| Crystal | Symmetry | Case | Method | Remark | Result | experimental value |
|---|---|---|---|---|---|---|
| Ni$_{2}$Al$_{5}$ | P6$_{3}$/mmc | substitutional silver impurity at the nickel site (Ag$_\text{Ni}$) (9-fold site), site fraction 1/8 | r²SCAN | - | a-axis length 7.905 angstrom; c lattice constant 7.394 angstrom; average distance from the dopant site to its 9 nearest neighbors 2.581 angstrom; relative variation of the volume per atom 3.329 % | - |
| (110)-oriented IrPt$_{3}$ surface | P4/mmm | 7.9 Å thick film | DFT-LDA | - | calculated band-gap energy 0.00 eV | - |
| Si$_{4}$GeC$_{3}$ | P$\bar{4}$3m | - | PW91 | - | average volume per atom 12.9 Å3/atom | - |
| BN | P-6m2 | sheet, 3 layers | rev-vdW-DF2 | - | effective mass of electrons 0.52 m₀ | - |
| M-type yttrium tantalate | - | substitutional zirconium impurity at the yttrium site (Zr$_\text{Y}$), site fraction 1/4 | r²SCAN | - | calculated largest energy gap near the Fermi level 3.841 eV; calculated electronic gap between occupied and empty levels 0.075 eV | undoped YTaO4 (C2/c): band gap = 5.0 eV (transmittance) |
| In$_{2}$GaSb$_{3}$ | Imm2 | - | PET-OMAD-S (machine-learned potential) | without LO-TO splitting | ω$_{max}$(Γ) 201 cm^-1 | - |
| Li3Cl2I | I4/mmm | (100) surface, 5.8 Å film | GGA-PBEsol | doubtful: the cell's symmetry or starting geometry may have kept it from a lower structure | CBM depth below vacuum 2.06 eV | - |
| (10$\bar{1}$1)-oriented rh-indium oxide surface | - | 9.2 Å thick film | PBE0@PBE | - | ionization energy 8.39 eV | In2O3 (Ia-3): ionisation energy = 8.15 eV |
| GaAl$_{4}$P$_{5}$ | I$\bar{4}$ | neutral aluminum vacancy (V$_\text{Al}$), 30-site supercell, all Δμ = 0 relative to the elemental phases | revPBE | doubtful: it includes the strain energy of another functional's geometry | formation energy 4.97 eV | - |
| (110)-oriented zinc-blende gallium nitride surface | F$\bar{4}$3m | 6.4 Å thick film | PBE0@PBE | - | calculated band-gap energy 3.34 eV | bulk GaN (zinc-blende, F-43m): band gap = 3.27 eV (approximate value) |
| Sn$_{5}$SiGe$_{6}$ | P3m1 | substitutional arsenic impurity at the germanium site (As$_\text{Ge}$) (site 5 of 6), 5.56% As doping | PBEsol+D3(BJ) | - | calculated electronic gap between occupied and empty levels 0.000 eV | - |
| (100)-oriented rutile germanium dioxide surface | P4$_{2}$/mnm | 15.6 Å thick film | rigid-ion Morse (force field) | - | specific surface energy 2.10 J m-2 | - |
| (010)-oriented Cd$_{3}$SeTe$_{2}$ surface | Imm2 | 13.5 Å thick film | PBEsol+D3(BJ) | - | ionization energy 5.36 eV | - |
| HfZrC2 | P4/mmm | neutral C vacancy (next to 4 Hf and 2 Zr), 32-atom cell | r²SCAN | - | DOS within ~0.4 eV of E$_{F}$ 0.180 states/eV per atom | - |
| TiCoSi | Pnma | - | GGA-PBEsol | - | a-axis length 6.059 angstrom; cell parameter along the b axis 3.680 angstrom; c lattice constant 6.828 angstrom; density ρ 5.884 g cm⁻³; mean nearest-neighbor separation 2.373 angstrom; closest atom–atom distance 2.265 angstrom | a = 6.1 Å (powder, Guinier X-ray diffraction, on the paper's own axes) |
| Mg$_{3}$Cd | - | (10$\bar{1}$1)-oriented slab, thickness ~7 Å, Hg replacing the outermost Cd atoms | revPBE | - | WF 3.00 eV | - |